DFT results

crystal & symmetry & system & theory & remark & result & observed \\
\hline
NiAs-type vanadium phosphide & - & - & DFT-PBEsol & - & volume 12.9 Å³ per atom & volume 13.62 Å³/atom (diffraction) \\
K2SiTe5 & I4/mcm & - & DFT-r2SCAN & - & density 4.44 g/cm³; energy above competing phases 17 meV/atom; cohesive energy 2.82 eV/atom & - \\
Al2Nb3N & P4_132 & - & DFT-r2SCAN & - & shear modulus 123 GPa; Young's modulus 309 GPa & - \\
cobalt oxyhydroxide & R-3m & (0001) surface, no spin & DFT-r2SCAN & - & ionization potential 4.19 eV & - \\
Fe7PtN2 & P4/mmm & - & DFT-r2SCAN & - & shear modulus 41 GPa; Young's modulus 115 GPa & - \\
Y5Se2 & C2/c & - & DFT-r2SCAN & - & surface energy of the lowest termination of the easiest face 0.69 J/m²; work function of the lowest termination of the easiest face 2.78 eV & - \\
β-NaFeO2-type magnesium tin nitride & - & neutral N-site vacancy (V(N)) & r²SCAN+rVV10 & unsure & change of the net moment by a vacancy 0.00 μB & - \\
Bi3GeS6 & Cmc2_1 & - & HSE06 with spin-orbit coupling & - & theoretical band gap 0.00 eV & - \\
Bi3AsSe3 & P21/m & - & DFT-r2SCAN & - & density 7.21 g/cm³; energy above competing phases 49 meV/atom; cohesive energy 2.73 eV/atom & - \\
Sc3YO6 & P2_1/m & - & r²SCAN+rVV10 & - & shear modulus 94 GPa; Young's modulus 242 GPa & - \\
Pb3CuGe5O14 & C2/c & - & DFT-r2SCAN & - & volume 13.8 Å³ per atom & - \\
Mn2Co3Al & Cmmm & (100) surface & DFT-r2SCAN & - & surface energy 2.42 J/m² & - \\
NiGeSb & P21/c & - & r²SCAN+rVV10 & - & shear modulus 60 GPa; Young's modulus 152 GPa & - \\
CdAg7Li4 & P-1 & (001) surface & DFT-r2SCAN & - & adsorption energy of H by r2SCAN -0.29 eV; adsorption energy of S by r2SCAN -1.77 eV; adsorption energy of H less that of S by r2SCAN 1.48 eV & - \\
CuHf2Si4 & Cmcm & (150) surface & DFT-PBEsol & - & surface energy 2.03 J/m² & - \\
CaY5Ag6 & Cmmm & - & DFT-r2SCAN & - & energy of formation -0.32 eV per atom & - \\
InNi4Nd & F-43m & - & DFT-r2SCAN & - & bulk modulus 138 GPa & - \\
BaCaVO9P2 & P2_1/c & - & r²SCAN+U & - & density 3.95 g/cm³; energy above competing phases -8 meV/atom & - \\
IrHf3 & I-42m & F interstitial (F(i)) & DFT-r2SCAN & - & binding energy of one added F atom 3.51 eV; volume that one added F atom takes up 9.6 Å³; change of the cell's net moment with one F atom added -1.59 μB & - \\
AgCu2Pd2Pr & Imm2 & (101) surface & RPA, on RPBE's structures & - & adsorption energy of H in the RPA -0.51 eV; adsorption energy of CO in the RPA -0.62 eV; adsorption energy of H less that of CO in the RPA 0.12 eV & - \\
Ta2HfC3 & Immm & (103) surface & DFT-r2SCAN & - & work function 3.34 eV & - \\
Zn16AuSc2 & R3m & (0001) surface & RPBE & relaxed again to a volume 8% larger than its try's & adsorption energy of C by RPBE 2.18 eV & - \\
YRbTe2 & R-3m & substitutional Sb on the Te site (Sb(Te)) & r²SCAN+rVV10 & - & defect's Huang-Rhys factor 18.2; room-temperature width of the acceptor's emission band 0.31 eV & - \\
FeCo2B & Pnma & (110) surface & RPBE & - & adsorption energy of H by RPBE -0.572 eV; adsorption energy of CO by RPBE -1.57 eV; adsorption energy of H less that of CO by RPBE 1.00 eV & - \\